Simulation summary

WVS2Te2 (space group #156), bismuth on the tellurium site (Bi_Te) (next to 3 V), 1 in 8; DFT-LDA; density of states within about 0.4 eV of the Fermi level: 0.449 states/eV per atom; spin polarisation near the Fermi level: -11.51 %; net spin moment of the cell: 3.188 μB; largest spin moment on one atom: 0.755 μB
MgZn2O3 (space group #146); DFT (PBEsol); calculated widest gap near the Fermi level: 1.432 eV; calculated gap between filled and empty levels: 1.432 eV [experiment: MgZn2O3 (alloy, P63mc): band gap 3.99 eV (film, optical transmission)]
PbSrNb2O6 (space group #65), phosphorus on the oxygen site (P_O) (2-fold site), 1 in 18; DFT (PBE); substitution energy: 3.89 eV
Rb2CdI2Cl2 (space group #139); PBE+D3(BJ); volume: 35.9 Å³ per atom